MnFe<sub>2</sub>ZnN (space group #123) was studied in r2SCAN, where its length of lattice vector a equals 3.770 angstrom and its lattice constant c equals 4.019 angstrom.

ScHfCoZn (space group #99) was studied in PBEsol, where its length of lattice vector a equals 3.170 angstrom and its lattice constant c equals 6.509 angstrom.

Within HSE06, As at the P position (As<sub>P</sub>) in LaH<sub>6</sub>P<sub>3</sub>O<sub>12</sub> (space group #143) (1 of 9 replaced) is found to have a length of lattice vector a of 6.803 angstrom, a lattice constant c of 6.186 angstrom, a mean dopant–neighbour distance over the 4 closest atoms of 1.685 angstrom and a relative change in volume per atom of 0.906 %.

Within r2SCAN, Cl at the N position (Cl<sub>N</sub>) in Y<sub>9</sub>In<sub>3</sub>N<sub>2</sub> (space group #164) (1 of 4 replaced) is found to have a length of lattice vector a of 6.903 angstrom, a lattice constant c of 8.502 angstrom, a mean dopant–neighbour distance over the 6 closest atoms of 2.587 angstrom and a relative change in volume per atom of 3.105 %.

Ta<sub>3</sub>B<sub>4</sub> (space group #71) was studied in r2SCAN, where its length of lattice vector a equals 3.134 angstrom, its unit-cell parameter b equals 3.285 angstrom and its lattice constant c equals 14.01 angstrom. Measurements on Ta3B4 (Immm) find a = 3.133 Å (on the paper's own axes).

LaPt<sub>4</sub>Al<sub>3</sub> (space group #12) was studied in r2SCAN, where its length of lattice vector a equals 7.393 angstrom, its unit-cell parameter b equals 4.270 angstrom, its lattice constant c equals 9.305 angstrom, its D<sub>calc</sub> equals 11.73 g cm⁻³, its mean distance to the closest neighbouring atom equals 2.616 angstrom and its mean interatomic distance between platinum and its 4 nearest neighbouring atoms equals 2.573 angstrom.

Within r2SCAN, Ir at the Ru position (Ir<sub>Ru</sub>) in TiRuNiAl (space group #47) (1 of 8 replaced) is found to have a length of lattice vector a of 3.073 angstrom, a unit-cell parameter b of 4.109 angstrom, a lattice constant c of 4.204 angstrom, a mean dopant–neighbour distance over the 14 closest atoms of 2.764 angstrom and a relative change in volume per atom of 0.286 %.

Within r2SCAN, Sc6WSb2 (space group P31m) is found to have a length of lattice vector a of 7.607 angstrom and a lattice constant c of 4.122 angstrom.

Within PBEsol, a sheet of InGa2Te3 is found to have a length of lattice vector a of 4.134 angstrom, a unit-cell parameter b of 24.23 angstrom and an out-of-plane distance between the outermost atoms of 5.550 angstrom.

Within r2SCAN, Zn at the Mn position (Zn<sub>Mn</sub>) in Rb<sub>2</sub>NaMnF<sub>6</sub> (space group #139) (1 of 4 replaced) is found to have a length of lattice vector a of 5.924 angstrom, a lattice constant c of 8.533 angstrom, a mean dopant–neighbour distance over the 4 closest atoms of 2.020 angstrom and a relative change in volume per atom of -0.274 %.

CaCuTeF (space group #129) was studied in r2SCAN, where its length of lattice vector a equals 4.070 angstrom, its lattice constant c equals 9.120 angstrom, its D<sub>calc</sub> equals 5.500 g cm⁻³, its mean distance to the closest neighbouring atom equals 2.517 angstrom and its mean interatomic distance between copper and its 8 nearest neighbouring atoms equals 2.762 angstrom.

K2NiF4-type K2CoF4 (space group I4/mmm) was studied in r2SCAN, where its length of lattice vector a equals 4.049 angstrom, its lattice constant c equals 12.98 angstrom, its D<sub>calc</sub> equals 3.327 g cm⁻³, its mean distance to the closest neighbouring atom equals 2.185 angstrom and its shortest interatomic distance equals 2.010 angstrom. In the lab, it shows a = 4.074, c = 13.08 Å (tetragonal) and a density of 3.22 g/cm³.

Sn substituting for Ta in monoclinic LaTaO4 (space group P21/c) (25% Sn) was studied in r2SCAN, where its length of lattice vector a equals 7.692 angstrom, its unit-cell parameter b equals 5.581 angstrom, its lattice constant c equals 7.841 angstrom, its mean dopant–neighbour distance over the 6 closest atoms equals 2.060 angstrom and its relative change in volume per atom equals 0.816 %.

TiRhGe (space group #194) was studied in r2SCAN, where its length of lattice vector a equals 4.329 angstrom, its lattice constant c equals 5.404 angstrom, its D<sub>calc</sub> equals 8.459 g cm⁻³, its mean distance to the closest neighbouring atom equals 2.567 angstrom and its shortest interatomic distance equals 2.499 angstrom.

Within r²SCAN+rVV10, molybdenum(IV) telluride (space group #187) is found to have a length of lattice vector a of 3.547 angstrom and a lattice constant c of 28.72 angstrom.

Within r2SCAN, Li at the Mg position (Li<sub>Mg</sub>) (site 1 of 2) in Mg<sub>3</sub>Pt<sub>12</sub>Ag (space group #123) (1 of 6 replaced) is found to have a length of lattice vector a of 3.940 angstrom, a lattice constant c of 15.65 angstrom, a mean dopant–neighbour distance over the 12 closest atoms of 2.756 angstrom and a relative change in volume per atom of -0.657 %.